Calculated properties

At the optPBE-vdW level, the ZrAgAl(100) surface (I4mm) (10.6 Å thick film) (remark: doubtful: it includes the strain energy of another functional's geometry) shows a surface formation energy of 1.73 J/m^2. At the HSE06 hybrid DFT level, a neutral antimony-site vacancy (site 1 of 3) in ordered GaAs$_{0.125}$Sb$_{0.875}$ (P2) (32-atom host supercell) shows a computed ε(lowest unoccupied) − ε(highest occupied) of 0.000 eV. According to HSE06 hybrid DFT, Fe$_{2}$PdNi (I4/mmm) has a computed bandgap of 0.00 eV. At the PET-MAD-S 1.6 (machine-learned potential) level, the Nb$_{2}$WTiO$_{8}$(010) surface (Cmmm) (10.3 Å thick film) shows a surface formation energy of 1.22 J/m^2. At the r2SCAN meta-GGA level, the ErSF(100) surface (P4/nmm) (3.7 Å thick film) (remark: not the ground state) shows an ionization potential of 6.62 eV. According to DFT (PBEsol), the YScFe$_{2}$CGe$_{2}$(010) surface (Cm) (5.8 Å thick film) has a work function of 4.20 eV. According to PBEsol+SOC, iron incorporated on the ruthenium sublattice in NaRuF6 (R-3) (1 of 4 replaced) (remark: doubtful) has a M$_{tot}$ per cell of 5.97 μB, a largest local magnetic moment (spin contribution) of 2.269 μB and a maximum absolute local orbital moment of 0.041 μB. At the HSE06 hybrid DFT level, RuPd$_{3}$Si$_{2}$Ge$_{2}$ (Pm) (remark: doubtful: it includes the strain energy of another functional's geometry) shows a formation energy from the elements of -0.60 eV/atom. According to r2SCAN meta-GGA, a neutral Au-on-Y antisite in Y2AuIn8 (Cmmm) (33-atom cell) has an average DOS within approximately ±0.4 eV of the Fermi level of 0.378 states/eV per atom. According to HISS, a neutral O vacancy in YbBi2O4I (P4/mmm) (32-atom cell) has an average DOS within approximately ±0.4 eV of the Fermi level of 0.350 states/eV per atom. According to TASK, Mg$_{3}$Pr (Fm$\bar{3}$m) has a magnetic moment of 0.62 μB/atom. At the HSE06 hybrid DFT level, the Ni$_{2}$AlP(010) surface (P2$_{1}$/c) (5.4 Å thick film) (remark: doubtful: it includes the strain energy of another functional's geometry) shows a surface formation energy of 1.51 J/m^2. At the DFT (PBEsol) level, AlB2-type tantalum diboride (P6/mmm) shows an average DOS within approximately ±0.4 eV of the Fermi level of 0.318 states/eV per atom, an arithmetic mean of the Voigt and Reuss shear moduli of 216.7 GPa, an E$_{VRH}$ of 530.2 GPa, a C11 of 633.4 GPa, a C12 of 142.9 GPa and a C13 of 213.0 GPa. As measured, it has a shear modulus of 228 GPa (powder) and a Young's modulus of 550 GPa. According to BEEF-vdW, Y2ScTe2 (P4/mbm) has an average DOS within approximately ±0.2 eV of the Fermi level of 0.969 states/eV per atom. According to DFT-LDA, the Pt$_{4}$Pd$_{3}$(100) surface (Immm) (5.5 Å thick film) has an average DOS within approximately ±0.2 eV of the Fermi level of 2.184 states/eV per atom. At the DFT (PBEsol) level, SrAuIn (Pnma) shows a cell volume per atom of 25.5 Å^3/atom. According to r2SCAN meta-GGA, the La$_{3}$PdSn$_{3}$Ge$_{2}$(10$\bar{1}$0) surface (P$\bar{6}$2m) (13.2 Å thick film) (remark: doubtful: the reference from which the result counts may be unsound) has a surface formation energy of 0.60 J/m^2. At the DFT (PBEsol) level, a neutral carbon-site vacancy in SnGe$_{14}$C (P3m1) (64-atom host supercell) shows an average DOS within approximately ±0.4 eV of the Fermi level of 0.129 states/eV per atom. At the r2SCAN+D3(BJ)-ATM level, a selenium dopant on an iodine site (site 1 of 2) in CsRb$_{2}$YI$_{6}$ (R3) (substituted fraction x = 1/18) (remark: doubtful: it includes the strain energy of another functional's geometry) shows a substitution energy of 2.01 eV. According to r2SCAN meta-GGA, the (110) surface of Nb5Ru3 (P4/mmm) (4.5 Å film) has a ⟨d$_{NN}$⟩ of 2.539 angstrom, a slab thickness d between the centres of the outermost atoms of 2.191 angstrom and a minimum interatomic distance of 2.522 angstrom. At the DFT (PBEsol) level, the (11-20) surface of CoNiCu2 (R-3m) (6.2 Å film) shows a surface formation energy of 2.36 J/m^2. According to DFT-LDA, Cd$_{3}$Zn$_{2}$HgO$_{6}$ (C2/m) (remark: doubtful: it includes the strain energy of another functional's geometry) has a formation energy from the elements of -1.16 eV/atom. According to r2SCAN+D3(BJ)-ATM+SOC, the (100) surface of Zr3Nb2N5 (C2/m) (18.4 Å film) has an average DOS within approximately ±0.2 eV of the Fermi level of 0.304 states/eV per atom. According to DFT (PBEsol), the Ag$_{2}$CuAl(110) surface (P4mm) (6.4 Å thick film) has a work function of 4.48 eV.